Simulation summary

Task: estimate the PBE0@PBE result for the (100) face of alpha-potassium hydrogen difluoride in I4/mcm (thickness t = 5.6 Å).
Answer: computed band-gap energy 9.81 eV

Q: What does r2SCAN+rVV10 give for a sheet of Bi<sub>2</sub>SSe<sub>2</sub> in R-3m (N = 3 layers)?
A: The computed band-gap energy is 0.60 eV.

Q: What does HSE06@PBE give for Ga3AlIn2N6 in P31m?
A: The computed band-gap energy is 2.40 eV.

Q: What does HSE06 hybrid DFT give for the (110) face of thortveitite (scandium disilicate) in C2/m (thickness t = 15.2 Å)?
A: The computed band-gap energy is 6.11 eV.

Task: estimate the HSE06@PBE result for Sn3SiO8 in Immm.
Answer: computed band-gap energy 3.35 eV

Q: What does r2SCAN meta-GGA give for the (110) face of In<sub>2</sub>BrI in Amm2 (thickness t = 9.8 Å)?
A: The computed band-gap energy is 1.57 eV.

Q: What does DFT (PBE) give for zinc-blende SiGe in F-43m?
A: The computed band-gap energy is 0.61 eV.
When Si0.5Ge0.5 (alloy, amorphous) is measured, the optical gap is 1.45 eV (film, hydrogenated a-Si,Ge:H, about 50 at.% Ge, glow discharge, Tauc plot).

Q: What does r2SCAN meta-GGA give for the (110) face of RuTi in Pm-3m (thickness t = 12.8 Å)?
A: The computed band-gap energy is 0.00 eV.
In the lab, bulk RuTi (B2, Pm-3m) shows a band gap of 0 eV (a metal, no gap).

Task: estimate the HSE06@PBE result for SrCl2 in Pnnm.
Answer: computed band-gap energy 6.73 eV
When SrCl2 (Fm-3m) is measured, the band gap is 7.5 eV.

Task: estimate the DFT-LDA result for the (11-20) surface of CuPt-ordered InAlP2 in R3m (4.0 Å film).
Answer: computed band-gap energy 1.92 eV
As measured, In0.5Al0.5P (zincblende random alloy, F-43m) has a smallest direct gap of 2.6 eV (film, low-temperature optical absorption).

Task: estimate the PBE+D3(BJ) result for the (11-20) face of Al<sub>2</sub>NP in R3m (thickness t = 3.4 Å).
Answer: computed band-gap energy 2.79 eV

Q: What does DFT (PBE) give for the (11-20) surface of SnSi3 in P3m1 (12.2 Å film, hydrogen-capped)?
A: The computed band-gap energy is 0.85 eV.

Q: What does DFT-LDA give for Zr<sub>3</sub>S<sub>2</sub>Se<sub>2</sub>Te<sub>2</sub> in C2?
A: The computed band-gap energy is 0.00 eV.

Q: What does HSE06@PBE give for beta-gallium(III) oxide?
A: The computed band-gap energy is 4.09 eV.
Experimentally, it has a band gap of 4.8 eV (approximate).

Task: estimate the PBE0@PBE result for the (010) face of GeSiO<sub>4</sub> in Pc (thickness t = 5.1 Å).
Answer: computed band-gap energy 6.94 eV

Q: What does r2SCAN+D3(BJ) give for a sheet of Sb4S3Te3 in C2/m (2 layers)?
A: The computed band-gap energy is 0.48 eV.

Q: What does PBE+U give for the (11-20) face of CuZnO<sub>2</sub> in P3m1 (thickness t = 6.4 Å)?
A: The computed band-gap energy is 0.00 eV.

Q: What does PBE0@PBE give for the (10-11) face of Li<sub>2</sub>SnN<sub>2</sub> in P-3m1 (thickness t = 5.1 Å)?
A: The computed band-gap energy is 2.53 eV.

Q: What does DFT (PBE) give for the (100) face of CsRbGa<sub>2</sub>S<sub>4</sub> in C2 (thickness t = 7.1 Å)?
A: The computed band-gap energy is 2.88 eV.

Task: estimate the optB88-vdW result for a sheet of Hf2ZrSe3Te3 in Cm (1 layer).
Answer: computed band-gap energy 0.00 eV

Q: What does r2SCAN meta-GGA give for the (11-20) surface of CrNbC2 in P-6m2 (5.8 Å film) (remark: doubtful)?
A: The computed band-gap energy is 0.00 eV.

Task: estimate the HSEsol result for a sheet of ZrTiSeS<sub>5</sub>.
Answer: computed band-gap energy 1.46 eV

Task: estimate the HSE06@PBE result for the (010) face of lithium indium selenide in Pna2<sub>1</sub> (thickness t = 12.6 Å).
Answer: computed band-gap energy 2.72 eV
In the lab, bulk LiInSe2 (Pna21) shows a band gap of 2.85 eV.

Task: estimate the DFT-LDA result for Ni<sub>3</sub>CuAl<sub>4</sub> in Cmmm.
Answer: computed band-gap energy 0.00 eV